At the HSE06 hybrid DFT level, a lutetium substitutional on molybdenum (Lu_{Mo}) in scheelite-type CaMoO4 (x_Lu = 12.5%) shows a calculated widest gap near the Fermi level of 2.389 eV, a calculated gap between filled and empty levels of 1.022 eV, a net spin moment of the cell of 3 μB and a largest spin moment on one atom of 0.654 μB. Experimentally, undoped CaMoO4 (I41/a) has a band gap of 3.87 eV (powder, optical band gap). According to LC-ωPBE, Sn substituting for Sb in Ba3Sb2P (P-62m) (25% Sn) (remark: doubtful: the run may have ended in a false, metastable or unconverged electronic or spin state) has a calculated widest gap near the Fermi level of 0.841 eV and a calculated gap between filled and empty levels of 0.000 eV. According to HISS, a carbon substitutional on sulfur (C_{S}) in orthorhombic In1 S1 (No. 58) (x_C = 6.25%) (remark: doubtful) has a calculated widest gap near the Fermi level of 1.493 eV. Experimentally, undoped In1 S1 (orthorhombic, Pnnm) has a band gap of 2.07 eV (4.2 K). According to MS0, cinnabar-type HgSe (P3221) has a calculated widest gap near the Fermi level of 1.116 eV and a calculated gap between filled and empty levels of 1.116 eV. In the lab, HgSe (F-43m) shows a band gap of 0.0 eV (zero-gap material). According to optB86b-vdW, orthorhombic Ge1 O4 Sr2 (No. 40) has a calculated widest gap near the Fermi level of 3.361 eV and a calculated gap between filled and empty levels of 3.361 eV. According to DFT (PBEsol), a sodium substitutional on lithium (Na_{Li}) in trigonal K1 Li2 Lu1 Sb2 (No. 164) (1 out of 18) has a calculated widest gap near the Fermi level of 0.436 eV and a calculated gap between filled and empty levels of 0.436 eV. At the DD-r2SCANH level, a neutral tellurium-site vacancy (V_{Te}) (site 2 of 2) in orthorhombic Cd2 Mg2 Se1 Te3 (No. 25) (32-atom supercell) shows a calculated widest gap near the Fermi level of 2.623 eV and a calculated gap between filled and empty levels of 2.623 eV. At the DFT-LDA level, orthorhombic O5 Ta2 (No. 59) shows a calculated widest gap near the Fermi level of 2.240 eV and a calculated gap between filled and empty levels of 2.240 eV. Measurements on O5 Ta2 (phase not stated) find a band gap of 4.2 eV (300 K). According to HSE06 hybrid DFT, a chlorine substitutional on sulfur (Cl_{S}) (3-fold site) in monoclinic Ba2 Cu5 La1 S6 (No. 12) (1 out of 12) has a calculated widest gap near the Fermi level of 1.838 eV and a calculated gap between filled and empty levels of 0.000 eV. At the DFT (PBEsol) level, a tantalum substitutional on titanium (Ta_{Ti}) in orthorhombic perovskite CaTiO3 (x_Ta = 12.5%) shows a calculated widest gap near the Fermi level of 2.605 eV and a calculated gap between filled and empty levels of 0.000 eV. As measured, undoped CaTiO3 (orthorhombic perovskite, Pnma) has a band gap of 3.62 eV (powder, 300 K, UV-vis diffuse reflectance). At the r2SCAN+rVV10 level, a lead substitutional on aluminum (Pb_{Al}) (site 3 of 3) in tetragonal Al6 N8 Sn1 Zn1 (No. 111) (1 out of 12) (remark: doubtful: the moment doesn't fit the electron count, so bands are partly filled on this k-mesh) shows a calculated widest gap near the Fermi level of 0.979 eV and a calculated gap between filled and empty levels of 0.000 eV. According to HSE06 hybrid DFT, tetragonal Cs1 P3 Zn4 (No. 123) has a calculated widest gap near the Fermi level of 0.884 eV and a calculated gap between filled and empty levels of 0.884 eV. At the DFT-LDA level, trigonal Be3 Hg1 Te6 Zn2 (No. 156) shows a calculated widest gap near the Fermi level of 0.796 eV and a calculated gap between filled and empty levels of 0.796 eV. At the HISS level, a calcium substitutional on lead (Ca_{Pb}) in orthorhombic O4 Pb1 U1 (No. 57) (1 out of 4) shows a calculated widest gap near the Fermi level of 4.208 eV and a calculated gap between filled and empty levels of 4.208 eV. According to DFT-LDA, tetragonal Cs2 H4 Pd1 (No. 136) has a calculated widest gap near the Fermi level of 2.859 eV and a calculated gap between filled and empty levels of 2.859 eV. At the GW (G0W0@r2SCAN) level, a bismuth substitutional on indium (Bi_{In}) in wurtzite InP (1 out of 24) shows a calculated widest gap near the Fermi level of 0.863 eV and a calculated gap between filled and empty levels of 0.863 eV. Measurements on InP (P63mc) find a band gap of 1.42 eV (nanostructure, 300 K, photoluminescence). According to DFT-LDA, a chlorine substitutional on selenium (Cl_{Se}) (site 1 of 3) in monoclinic As2Se3 (No. 14) (1 out of 24) (remark: doubtful: it relaxed to a cell whose proportions differ from the given one's by over 8%) has a calculated widest gap near the Fermi level of 0.231 eV and a calculated gap between filled and empty levels of 0.000 eV. Experimentally, undoped As2Se3 (monoclinic, P21/c) has an optical gap of 2.0 eV (single crystal, 10 K, direct-transition fit to absorption edge). At the DFT-LDA level, a silver substitutional on calcium (Ag_{Ca}) in cubic perovskite RbCaH3 (1 out of 8) shows a calculated widest gap near the Fermi level of 1.174 eV and a calculated gap between filled and empty levels of 0.000 eV. According to HISS, a potassium substitutional on sodium (K_{Na}) in monoclinic Ag2 Na2 Se4 Th1 (No. 12) (1 out of 8) has a calculated widest gap near the Fermi level of 2.330 eV and a calculated gap between filled and empty levels of 2.330 eV. According to HSE06 hybrid DFT, rhombohedral Al3 Cr1 O8 Zn2 (No. 166) has a calculated widest gap near the Fermi level of 5.188 eV, a calculated gap between filled and empty levels of 5.188 eV and a largest spin moment on one atom of 2.618 μB. According to DFT (PBEsol), tetragonal Ba4 Br1 Sb1 Te2 (No. 139) has a calculated widest gap near the Fermi level of 0.478 eV and a calculated gap between filled and empty levels of 0.478 eV. At the HISS level, a neutral nitrogen-site vacancy (V_{N}) (site 3 of 8) in trigonal Al1 Ga6 In1 N8 (No. 156) (48-atom supercell) (remark: doubtful: the moment doesn't fit the electron count, so bands are partly filled on this k-mesh) shows a calculated widest gap near the Fermi level of 2.329 eV, a calculated gap between filled and empty levels of 0.000 eV, a net spin moment of the cell of 0.556 μB and a largest spin moment on one atom of 0.038 μB. According to HSE06 hybrid DFT, a ruthenium substitutional on silicon (Ru_{Si}) in cubic C2 N4 Si1 (No. 224) (1 out of 8) has a calculated widest gap near the Fermi level of 2.451 eV and a calculated gap between filled and empty levels of 2.180 eV. According to r2SCAN meta-GGA, Fe substituting for Mn in CaMnF6 (Fm-3m) (1 in 4) has a calculated widest gap near the Fermi level of 1.314 eV and a calculated gap between filled and empty levels of 0.000 eV. According to HSE06 hybrid DFT, tetragonal Ag2 Hg1 I4 (No. 111) has a calculated widest gap near the Fermi level of 2.181 eV and a calculated gap between filled and empty levels of 2.181 eV. In the lab, Ag2 Hg1 I4 (I-4) shows a band gap of 2.45 eV (nanostructure, diffuse reflectance). According to TASK, a germanium substitutional on boron (Ge_{B}) in monoclinic B1 S4 Sr1 Y1 (No. 11) (1 out of 4) has a calculated widest gap near the Fermi level of 2.439 eV and a calculated gap between filled and empty levels of 0.000 eV. According to HSE06 hybrid DFT, a neutral Ga vacancy (3-fold site) in MoGa3 (P42/mnm) (32-atom cell) has a calculated widest gap near the Fermi level of 0.445 eV and a calculated gap between filled and empty levels of 0.000 eV. According to HSE06 hybrid DFT, a neutral oxygen-site vacancy (V_{O}) (site 1 of 2) in monoclinic Li2 O3 Ta1 (No. 12) (36-atom supercell) has a calculated widest gap near the Fermi level of 2.631 eV and a calculated gap between filled and empty levels of 1.325 eV. At the r2SCAN+D3(BJ)-ATM level, a phosphorus substitutional on nitrogen (P_{N}) (site 5 of 8) in monoclinic In3 N8 Sc4 Y1 (No. 6) (1 out of 16) shows a calculated widest gap near the Fermi level of 1.209 eV and a calculated gap between filled and empty levels of 1.209 eV. At the mBEEF level, orthorhombic Ba2 Mg1 P2 (No. 72) shows a calculated widest gap near the Fermi level of 1.254 eV and a calculated gap between filled and empty levels of 1.254 eV. At the HSE06 hybrid DFT level, a chromium substitutional on rhodium (Cr_{Rh}) in rhombohedral Na1 Rh1 Se2 (No. 166) (1 out of 7) shows a calculated widest gap near the Fermi level of 1.617 eV, a calculated gap between filled and empty levels of 1.617 eV, a net spin moment of the cell of 3 μB and a largest spin moment on one atom of 3.140 μB. According to HSE06 hybrid DFT, a neutral interstitial oxygen atom (O_{i}) in trigonal Al2 In3 N8 Sc3 (No. 156) (32-atom supercell) has a calculated widest gap near the Fermi level of 2.622 eV and a calculated gap between filled and empty levels of 2.622 eV.